Computed values

Calculations on La6CrO12 (No. 148) with r2SCAN yield an average volume per atom of 15.6 Å³/atom.
Calculations on CsNb4O10 (No. 2) with r2SCAN yield an average volume per atom of 17.9 Å³/atom.
With r2SCAN+rVV10, we obtain for TaAlSi38C40 (No. 25) an average volume per atom of 10.4 Å³/atom.
With r2SCAN+rVV10, we obtain for K8Ag8Mg8HfSn7O32 (P1) an average volume per atom of 13.2 Å³/atom.
With r2SCAN+rVV10, we obtain for NaCaSbTe3 (No. 44) an average volume per atom of 31.2 Å³/atom.
With HSE06, we obtain for Bi2O2Te (I4/mmm) an average volume per atom of 20.1 Å³/atom.
With HSE06, we obtain for Bi2O3 (I213) (no spin) an average volume per atom of 18.3 Å³/atom. In experiments on Bi2O3 (P-421c), the volume is 16.91 Å³/atom (diffraction).
Calculations on Ba8Ru7O24 (No. 166) with r2SCAN yield an average volume per atom of 13.7 Å³/atom.
With PBEsol, we obtain for Rh3InPb2 (No. 65) an average volume per atom of 17.7 Å³/atom.
With r2SCAN, we obtain for HfIr5Ga2 (No. 123) an average volume per atom of 15.0 Å³/atom.
With r2SCAN, we obtain for ZnS2O7 (zinc pyrosulfate) (No. 14) an average volume per atom of 14.6 Å³/atom.
Calculations on Li2MgCl4 (Cmmm) with r2SCAN+rVV10 yield an average volume per atom of 19.0 Å³/atom.
With r2SCAN, we obtain for AgBi16Zr15O56 (No. 1) an average volume per atom of 14.9 Å³/atom.
Calculations on NaSi2As3 (No. 137) with r2SCAN yield an average volume per atom of 24.4 Å³/atom.
With r2SCAN, we obtain for Sc3HfAs4 (No. 221) an average volume per atom of 20.2 Å³/atom.
With r2SCAN, we obtain for LuHf2TaC4 (No. 166) an average volume per atom of 12.5 Å³/atom.
Calculations on CuAlSi2P4 (No. 82) with r2SCAN yield an average volume per atom of 18.5 Å³/atom.
Calculations on Zr4N5 (R-3m) with r2SCAN yield an average volume per atom of 12.3 Å³/atom.
With r2SCAN+rVV10, we obtain for LaZnAsTe (No. 156) an average volume per atom of 28.4 Å³/atom.
Calculations on La2SeS2 (No. 62) with HSE06+D3 yield an average volume per atom of 24.7 Å³/atom.
With r2SCAN+rVV10, we obtain for Ag4Bi4O4S5 (No. 139) an average volume per atom of 18.1 Å³/atom.
Calculations on GaClF2 (No. 14) with r2SCAN+rVV10 yield an average volume per atom of 17.0 Å³/atom.
Calculations on Cs2C12Te3 (No. 6) with r2SCAN+rVV10 yield an average volume per atom of 21.3 Å³/atom.
With r2SCAN, we obtain for NiGa4N5 (No. 115) an average volume per atom of 11.1 Å³/atom.